Computed values

cubic Ag2O (space group Pn-3m) by DFT (PBEsol) → elastic tensor component C11 89.15 GPa, elastic tensor component C12 87.05 GPa, elastic tensor component C44 -2.19 GPa, frequency of the highest optical mode at Γ in the computed cell 566.9 1/cm
PdAgSn₂ (space group P3̄m1, #164) by optB86b-vdW → formation energy from the elements -0.27 eV atom⁻¹
sinoite (Si₂N₂O), under an applied pressure of 12 GPa by DFT (PBEsol) → electron effective mass m* 0.46 m_0
Sn₂GeSi (space group P4̄m2, #115), ε_biax = +1.2% in the (001) plane by DFT-LDA → average volume per atom 26.9 A^3/atom
B2 MgTl (space group Pm-3m) by DFT (PBEsol) (remark: without LO-TO splitting) → highest Γ-point phonon frequency 149 1/cm
tetragonal TiH₂ by DFT (PBEsol) → calculated density 3.968 g/cm^3, nearest-neighbor distance averaged over all atoms 1.895 Å, a 3.177 Å, lattice parameter c 4.137 Å, average distance from the Ti site to its 8 nearest neighbors 1.895 Å; vs measured: density 3.9 g/cm³ (tetragonal), a = 4.44 Å (ε, face-centred tetragonal, face-centred tetragonal cell, cathodically formed hydride layer)
beta-SiC, ε_biax = +3% in the (110) plane by revPBE+D3 → theoretical bandgap 1.19 eV; vs measured: unstrained SiC (3C, F-43m): band gap 2.39 eV
L21 TiCu₂In by DFT (PBEsol) → calculated density 8.211 g/cm^3, nearest-neighbor distance averaged over all atoms 2.670 Å, a 6.166 Å, average distance from the In site to its 8 nearest neighbors 2.670 Å; vs measured: a = 6.228 Å (X-ray diffraction)